Simulation summary

We ran DFT (PBEsol) on CrTi2Hf2C5 (R-3m, rhombohedral) (-1% biaxial strain in the (0001) plane) and found that its lattice parameter a is 3.070 Å, its unit cell dimension c is 37.85 Å, its theoretical density is 9.109 g/cc, its average nearest-neighbor distance is 2.151 Å, its smallest first-neighbour distance of carbon is 2.076 Å and its d_max from C to its first coordination shell is 2.248 Å.
We ran DFT (PBE) on Ge7Si3 (R3m) (+3% uniaxial strain along [0001]) and found that its lattice parameter a is 3.996 Å, its unit cell dimension c is 50.56 Å, its theoretical density is 4.223 g/cc, its average nearest-neighbor distance is 2.454 Å, its smallest first-neighbour distance of germanium is 2.454 Å and its d_max from Ge to its first coordination shell is 2.549 Å.
We ran DFT (PBE) on ZnTe (P6_3/mmc, hexagonal) and found that its lattice parameter a is 4.076 Å, its unit cell dimension c is 6.692 Å and its mean distance d_avg of the 8 nearest atoms from the Zn site is 3.002 Å.
We ran DFT (PBEsol) on ordered Hf0.75Zr0.25O2 (P-42m, tetragonal) (-1% biaxial strain in the (001) plane) and found that its lattice parameter a is 4.986 Å, its unit cell dimension c is 5.166 Å, its theoretical density is 9.761 g/cc, its average nearest-neighbor distance is 2.048 Å, its smallest first-neighbour distance of hafnium is 2.040 Å and its d_max from Hf to its first coordination shell is 2.050 Å.
When Pt4S3Se3Te2 (Pm) is calculated with DFT (PBEsol), the lattice parameter a is 5.064 Å, the b-axis length is 3.749 Å, the unit cell dimension c is 12.97 Å, the theoretical density is 9.230 g/cc, the average nearest-neighbor distance is 2.468 Å and the lattice angle β of the conventional cell is 90.55 degrees.
We ran PBE+D3(BJ) on BiSbSeTe2 (R3m, rhombohedral) (+1.5% biaxial strain in the (0001) plane) and found that its lattice parameter a is 4.306 Å, its unit cell dimension c is 29.03 Å, its theoretical density is 7.107 g/cc, its average nearest-neighbor distance is 3.031 Å, its smallest first-neighbour distance of bismuth is 3.057 Å and its d_max from Bi to its first coordination shell is 3.081 Å.
We ran DFT (r2SCAN) on ordered Ge0.75Si0.25 (P-4m2, tetragonal) and found that its lattice parameter a is 3.967 Å, its unit cell dimension c is 5.606 Å, its theoretical density is 4.630 g/cc and its average nearest-neighbor distance is 2.419 Å.
When VNbRu2N4 (Cm, monoclinic) (+1.2% biaxial strain in the (001) plane) is calculated with DFT (PBE), the lattice parameter a is 5.825 Å, the b-axis length is 5.615 Å, the unit cell dimension c is 5.662 Å, the theoretical density is 8.221 g/cc, the average nearest-neighbor distance is 2.061 Å and the smallest first-neighbour distance of ruthenium is 2.029 Å.
When V3Bi3N8 (Pm, monoclinic) (+2.4% uniaxial strain along [100]) is calculated with DFT (PBE), the lattice parameter a is 8.223 Å, the b-axis length is 3.317 Å, the unit cell dimension c is 9.161 Å, the theoretical density is 5.962 g/cc, the average nearest-neighbor distance is 1.919 Å and the smallest first-neighbour distance of bismuth is 2.194 Å.
We ran DFT (PBE) on ordered ZnSn0.25Ge0.25Si0.5N2 (P1, triclinic) (-2% biaxial strain in the (001) plane) and found that its lattice parameter a is 5.127 Å, its b-axis length is 5.388 Å, its unit cell dimension c is 6.575 Å, its theoretical density is 5.678 g/cc, its average nearest-neighbor distance is 1.843 Å and its smallest first-neighbour distance of nitrogen is 1.731 Å.
We ran DFT (PBEsol) on GaFe2 (Cmmm, orthorhombic) (at 3 GPa) and found that its lattice parameter a is 4.019 Å, its b-axis length is 6.969 Å, its unit cell dimension c is 2.490 Å, its theoretical density is 8.637 g/cc, its average nearest-neighbor distance is 2.377 Å and its smallest first-neighbour distance of gallium is 2.490 Å.
When GaMn3Na2O8 (C2/c, monoclinic) is calculated with PBE+U, the lattice parameter a is 10.47 Å, the b-axis length is 6.249 Å, the unit cell dimension c is 10.44 Å and the lattice angle β of the conventional cell is 108.7 degrees.
When Co3Fe5 (Im-3m, cubic) is calculated with DFT (PBE), the lattice parameter a is 5.705 Å, the theoretical density is 8.156 g/cc and the average nearest-neighbor distance is 2.470 Å.
We ran PBE+D3(BJ) on MgCuS2 (P-6m2, hexagonal) and found that its lattice parameter a is 3.939 Å, its unit cell dimension c is 17.25 Å, its theoretical density is 3.267 g/cc and its average nearest-neighbor distance is 2.328 Å.
When ordered In0.75Ga0.25N (Pm, monoclinic) (-0.8% uniaxial strain along [010]) is calculated with DFT (PBEsol), the lattice parameter a is 5.597 Å, the b-axis length is 3.412 Å, the unit cell dimension c is 6.009 Å, the theoretical density is 6.803 g/cc, the average nearest-neighbor distance is 2.048 Å and the smallest first-neighbour distance of indium is 2.119 Å.
We ran DFT (PBE) on ordered NiGe0.5Si0.5 (P2_1, monoclinic) and found that its lattice parameter a is 4.654 Å, its b-axis length is 4.540 Å, its unit cell dimension c is 4.714 Å, its theoretical density is 7.276 g/cc, its average nearest-neighbor distance is 2.372 Å and its lattice angle β of the conventional cell is 92.14 degrees.
We ran r2SCAN+D3(BJ) on AgNS2 (Imm2, orthorhombic) (at 8 GPa) and found that its lattice parameter a is 2.671 Å, its b-axis length is 8.567 Å, its unit cell dimension c is 5.205 Å, its theoretical density is 5.186 g/cc, its average nearest-neighbor distance is 1.765 Å and its smallest first-neighbour distance of silver is 2.114 Å.
When GaInCuLiO4 (P3m1, trigonal) is calculated with DFT (PBE), the lattice parameter a is 3.183 Å, the unit cell dimension c is 11.55 Å, the theoretical density is 5.227 g/cc and the average nearest-neighbor distance is 1.890 Å.
We ran DFT (PBEsol) on Co3Cu3Sn2 (Pmm2) (-0.75% uniaxial strain along [010]) and found that its lattice parameter a is 4.252 Å, its b-axis length is 5.295 Å, its unit cell dimension c is 4.575 Å, its theoretical density is 9.753 g/cc, its average nearest-neighbor distance is 2.550 Å and its smallest first-neighbour distance of cobalt is 2.529 Å.
When GeSiO4 (Cmmm) (-0.8% uniaxial strain along [100]) is calculated with DFT (PBEsol), the lattice parameter a is 6.014 Å, the b-axis length is 6.124 Å, the unit cell dimension c is 2.793 Å, the theoretical density is 5.318 g/cc, the average nearest-neighbor distance is 1.802 Å and the smallest first-neighbour distance of silicon is 1.784 Å.
We ran DFT (PBE) on Co3IrSi4 (R3, rhombohedral) (-3% biaxial strain in the (0001) plane) and found that its lattice parameter a is 6.212 Å, its unit cell dimension c is 8.073 Å, its theoretical density is 8.890 g/cc, its average nearest-neighbor distance is 2.322 Å, its smallest first-neighbour distance of silicon is 2.311 Å and its d_max from Si to its first coordination shell is 2.898 Å.
When CuCo8NbTi2 (Pmm2, orthorhombic) (+2% biaxial strain in the (001) plane) is calculated with DFT (r2SCAN), the lattice parameter a is 4.719 Å, the b-axis length is 4.725 Å, the unit cell dimension c is 6.447 Å, the theoretical density is 8.359 g/cc, the average nearest-neighbor distance is 2.415 Å and the smallest first-neighbour distance of cobalt is 2.302 Å.
We ran DFT (PBE) on NbTaO5 (Pmm2, orthorhombic) and found that its lattice parameter a is 3.856 Å, its b-axis length is 13.06 Å, its unit cell dimension c is 3.951 Å, its theoretical density is 5.903 g/cc, its average nearest-neighbor distance is 1.888 Å and its smallest first-neighbour distance of tantalum is 1.857 Å.
We ran r2SCAN+rVV10 on ReCl6 (R-3, rhombohedral) (at 6 GPa) and found that its lattice parameter a is 5.599 Å, its unit cell dimension c is 15.42 Å, its theoretical density is 4.747 g/cc, its average nearest-neighbor distance is 2.265 Å, its smallest first-neighbour distance of rhenium is 2.265 Å and its d_max from Re to its first coordination shell is 2.265 Å.
We ran DFT (r2SCAN) on NbTiBaNaO6 (F-43m, cubic) and found that its lattice parameter a is 7.943 Å, its theoretical density is 5.263 g/cc and its average nearest-neighbor distance is 2.145 Å.
We ran DFT (PBE) on beta-Li2SO4 (P21/c) (-1% uniaxial strain along [010]) and found that its lattice parameter a is 8.565 Å, its b-axis length is 4.958 Å, its unit cell dimension c is 8.379 Å, its theoretical density is 2.155 g/cc, its average nearest-neighbor distance is 1.619 Å and its smallest first-neighbour distance of oxygen is 1.489 Å. Experimentally, Li2SO4 (P21/c) has a = 8.474 Å (diffraction, on the paper's own axes). Experimentally, unstrained Li2SO4 (α, monoclinic, P21/c) has a density of 2.21 g/cm³.
When V2FeCrO8 (C2/m, monoclinic) is calculated with PBE+U, the lattice parameter a is 10.04 Å, the b-axis length is 9.082 Å, the unit cell dimension c is 6.930 Å and the lattice angle β of the conventional cell is 107.2 degrees.
When PdCo4Fe5 (P4/mmm, tetragonal) (+1% biaxial strain in the (001) plane) is calculated with DFT (PBEsol), the lattice parameter a is 2.781 Å, the unit cell dimension c is 14.88 Å, the theoretical density is 8.967 g/cc, the average nearest-neighbor distance is 2.443 Å, the smallest first-neighbour distance of palladium is 2.645 Å and the d_max from Pd to its first coordination shell is 2.781 Å.
When Ca4CI4 (I4/mmm, tetragonal) (at 1.5 GPa) is calculated with DFT (r2SCAN), the lattice parameter a is 5.351 Å, the unit cell dimension c is 18.05 Å, the theoretical density is 4.368 g/cc, the average nearest-neighbor distance is 2.912 Å, the smallest first-neighbour distance of iodine is 3.258 Å and the d_max from I to its first coordination shell is 3.303 Å.
When ilmenite-type SnMnO3 (at 3 GPa) is calculated with DFT (PBEsol), the lattice parameter a is 5.336 Å, the unit cell dimension c is 14.28 Å, the theoretical density is 6.269 g/cc, the average nearest-neighbor distance is 2.050 Å, the smallest first-neighbour distance of manganese is 2.087 Å and the d_max from Mn to its first coordination shell is 2.294 Å. In experiments on SnMnO3 (R-3) at ambient pressure, a = 5.359, c = 14.505 Å (diffraction).
We ran DFT (PBE) on hexagonal Ni2In (P63/mmc) (at 6 GPa) and found that its lattice parameter a is 4.265 Å, its unit cell dimension c is 5.178 Å, its theoretical density is 9.455 g/cc, its average nearest-neighbor distance is 2.505 Å, its smallest first-neighbour distance of indium is 2.462 Å and its d_max from In to its first coordination shell is 2.782 Å. Measurements on Ni2In (B82, P63/mmc) at ambient pressure find a = 4.18, c = 5.13 Å.
When PtPdI4 (Pc, monoclinic) is calculated with DFT (PBEsol), the lattice parameter a is 6.770 Å, the b-axis length is 8.410 Å, the unit cell dimension c is 6.860 Å, the theoretical density is 7.144 g/cc, the average nearest-neighbor distance is 2.602 Å and the lattice angle β of the conventional cell is 105.6 degrees.